Calculated properties

Calculations on HAlO2 (Cmc21) (+1.6% biaxial strain in the (010) plane) with PBE+D3(BJ) yield a lattice parameter a of 2.921 Å, a b-axis lattice constant of 11.79 Å, a unit cell dimension c of 3.780 Å, a calculated density of 3.060 g/cc, a mean distance to the closest neighbouring atom of 1.463 Å and a d_max from O to its first coordination shell of 1.964 Å. Measurements on HAlO2 (Cmc21) find a = 2.876, b = 12.24, c = 3.709 Å (diffraction, on the paper's own axes). Measurements on unstrained HAlO2 (phase not stated) find a density of 3.01 g/cm³.
Calculations on HfNbTe4 (P-6m2) with rev-vdW-DF2 yield a calculated density of 7.581 g/cc, a mean distance to the closest neighbouring atom of 2.852 Å, a lattice parameter a of 3.777 Å, a unit cell dimension c of 13.86 Å and an average Hf-site bond length (6 nearest neighbors) of 2.877 Å.
With rigid-ion Morse (force field), we obtain for ordered Sn0.25Si0.75O2 (C2) a shear modulus (VRH average) of 21.66 GPa and a VRH-averaged elastic modulus E of 37.69 GPa.
With r²SCAN+rVV10, we obtain for Sn2PbBaO6 (P4/mmm) (uniaxially strained by -0.8% along [110]) a mean atomic volume of 13.6 Å3/atom.